crystal & symmetry & case & theory & remark & result & experiment \\
\hline
NaMn4AsSe3 & P4mm, no. 99 & - & r2SCAN+rVV10 & - & total magnetic moment per atom 0.00 Bohr magnetons per atom & - \\
YCo4Ni & P6/mmm, no. 191 & - & DFT-r2SCAN & - & total magnetic moment per atom 1.14 Bohr magnetons per atom & - \\
Gd2Mo2C3 & C2/m & - & DFT-r2SCAN & - & ΔHf -0.38 eV/atom & - \\
ReOsIr & Pnma & - & DFT-PBE & - & ΔHf -0.18 eV/atom & - \\
BaGaSnBi & I4/mmm, no. 139 & - & DFT-r2SCAN & - & ρ_calc 6.93 g/cm^3; energy above the convex hull of competing phases 61 meV per atom; cohesive energy per atom 3.14 eV/atom; DOS at the Fermi level 0.41 per eV per atom & - \\
VRe3B2 & Fmm2, no. 42 & - & DFT-r2SCAN & - & average volume per atom 11.2 Å3/atom & - \\
YbCoIn5 & P4/mmm, no. 123 & - & DFT-r2SCAN & - & compression modulus 70 GPa & - \\
Li3Fe2SnO6 & P-1 & - & r2SCAN+U & - & ΔHf -1.92 eV/atom & - \\
AgIn2Te3I & Cm, no. 8 & - & r2SCAN+rVV10 & - & average volume per atom 36.1 Å3/atom & - \\
Fe2CoB2 & P4/mbm, no. 127 & - & DFT-r2SCAN & - & total magnetic moment per atom 1.25 Bohr magnetons per atom & - \\
PdRhO4 & Cmmm & - & DFT-PBEsol & - & average volume per atom 10.5 Å3/atom & - \\
LiMg2InTe4 & Cmc2_1, no. 36 & - & r2SCAN+rVV10 & - & total magnetic moment per atom 0.00 Bohr magnetons per atom & - \\
ZrTa4N5 & R-3m, no. 166 & - & DFT-r2SCAN & - & theoretical bandgap 0.00 eV & - \\
Fe4Cr2O9 & Cm, no. 8 & - & r2SCAN+U & - & ρ_calc 4.99 g/cm^3 & - \\
(H3O)CoCl3 & P6_3, no. 173 & - & DFT-r2SCAN & - & ρ_calc 2.43 g/cm^3; energy above the convex hull of competing phases 21 meV per atom; cohesive energy per atom 3.25 eV/atom & - \\
NbFe2Co4Al & P4/mmm & - & DFT-r2SCAN & - & ΔHf -0.22 eV/atom & - \\
Cs3RbTe4 & Pmc2_1, no. 26 & - & r2SCAN+rVV10 & - & average volume per atom 42.5 Å3/atom & - \\
FeVMoO7 & R-3 & - & r2SCAN+U & - & ρ_calc 2.99 g/cm^3; energy above the convex hull of competing phases 22 meV per atom & - \\
Na3Co2O4 & C2/c, no. 15 & - & DFT-r2SCAN & - & ρ_calc 3.82 g/cm^3; energy above the convex hull of competing phases 54 meV per atom; cohesive energy per atom 4.10 eV/atom & - \\
hexagonal Ti3Sn & - & - & DFT-r2SCAN & - & average volume per atom 17.8 Å3/atom & - \\
KLaHf2O6 & R32, no. 155 & - & DFT-r2SCAN & - & average volume per atom 13.7 Å3/atom & - \\
CsKLaNbO5 & P4/nmm & - & DFT-r2SCAN & - & average volume per atom 17.8 Å3/atom & - \\
rhombohedral bismuth iodide & - & - & HSE06+D3 & - & average volume per atom 40.3 Å3/atom & volume = 42.23 Å³/atom (diffraction) \\
CaGa2Se4 & I-4 & - & DFT-HSE06 & - & theoretical bandgap 3.27 eV & - \\
CsNaSe & P6_3/mmc, no. 194 & - & r2SCAN+rVV10 & - & average volume per atom 34.8 Å3/atom & CsNaSe (P4/nmm): volume = 33.56 Å³/atom (diffraction) \\
alpha-chromium(III) oxide & - & element: Cr & PBEsol+U+V (U and V by linear response) & - & highest PBEsol+U+V on-site magnetic moment 2.46 μB & - \\
KCu2H3O2(SeO4)2 & C2/m, no. 12 & - & DFT-r2SCAN & the magnetic order is undecided & total magnetic moment per atom 0.11 Bohr magnetons per atom & - \\
antiperovskite Sr3BiN & - & - & DFT-HSE06 & - & theoretical direct band gap 0.92 eV & band gap = 0.89 eV (powder, diffuse reflectance) \\
YHBr2 & P63/mmc & - & DFT-HSE06 & - & theoretical direct band gap 4.64 eV & - \\
Sc3Ni2Si2 & C2/m, no. 12 & - & DFT-PBE & - & ΔHf -0.72 eV/atom & - \\
LiC2 & P6/mmm & - & DFT-PBE & - & compression modulus 201 GPa & - \\
YF5 & Cmmm, no. 65 & - & DFT-PBE & - & total magnetic moment per atom 0.00 Bohr magnetons per atom & - \\